Computed values

monoclinic HfZrSi₄C₆ [Cm, monoclinic]; DFT (PBEsol); bulk elastic modulus 189 GPa
B4NAs2Bi [I-4]; SevenNet-l3i5 (machine-learned potential); bulk elastic modulus 130 GPa
rhombohedral Nb₂Ti₃Mn intermetallic [R-3m, rhombohedral]; HSE06 hybrid DFT; bulk elastic modulus 165 GPa
pyrite-type SnO₂; DFT (PBEsol); bulk elastic modulus 212 GPa; vs experiment: bulk modulus 246 GPa (powder, multi-anvil X-ray diffraction)
orthorhombic lanthanum gallium selenide (LaGaSe₂) [Pmn2₁, orthorhombic]; DFT (PBEsol); bulk elastic modulus 63 GPa
L12 NbAl₃; DFT (PBEsol); bulk elastic modulus 130 GPa
tetragonal Mg₃Y₂La intermetallic [P4/mmm, tetragonal]; DFT (PBEsol); bulk elastic modulus 41 GPa
ZrSnTe4 [I-4]; DFT (PBEsol); bulk elastic modulus 15 GPa